DFT results

r2SCAN meta-GGA predicts that VMnIrRh [#47] (+1.5% biaxial strain in the (001) plane) (remark: doubtful) has a cell volume per atom of 13.8 A^3/atom. HSE06 hybrid DFT gives ordered Cd₀.₂₅Hg₀.₂₅Zn₀.₅S [#121] (+2% uniaxial strain along [001]) a cell volume per atom of 22.8 A^3/atom. PET-OMat-S (machine-learned potential) gives Ni₁₂AlSi₃ [#123] (+3% uniaxial strain along [001]) a cell volume per atom of 10.9 A^3/atom. r2SCAN meta-GGA predicts that CsCdAs₃O₆ [#146] has a cell volume per atom of 20.1 A^3/atom. In the lab, TiNBr (Pmmn) shows a volume of 18.26 Å³/atom (diffraction). MACE-MPA-0+D3(BJ) (machine-learned potential) gives titanium nitride bromide (TiNBr) [#166] a cell volume per atom of 16.8 A^3/atom. In experiments on C26H12Br4GaS14 (P21/m), the volume is 16.26 Å³/atom (298 K, diffraction). rVV10 gives C₂₆H₁₂Br₄GaS₁₄ [#11] a cell volume per atom of 15.8 A^3/atom. r2SCAN meta-GGA predicts that ordered Sr₀.₅Ca₀.₅TiO₃ [#123] has a cell volume per atom of 11.7 A^3/atom. When H2MnO2 (P-3m1) is measured, the volume is 8.20 Å³/atom (300 K, diffraction). rev-vdW-DF2 gives H₂MnO₂ [#12] a cell volume per atom of 8.8 A^3/atom. DFT-LDA gives K₂Ba₂SbBi [#99] a cell volume per atom of 45.4 A^3/atom. HSE06 hybrid DFT gives La₄Pd₃Rh [#2] (-1% biaxial strain in the (001) plane) a cell volume per atom of 25.0 A^3/atom. DFT (PBEsol) gives Sn₇Ge₄C [#156] a cell volume per atom of 27.7 A^3/atom. r2SCAN meta-GGA gives Ge₂SnTe₄ [#12] (-2.4% biaxial strain in the (001) plane) a cell volume per atom of 29.7 A^3/atom.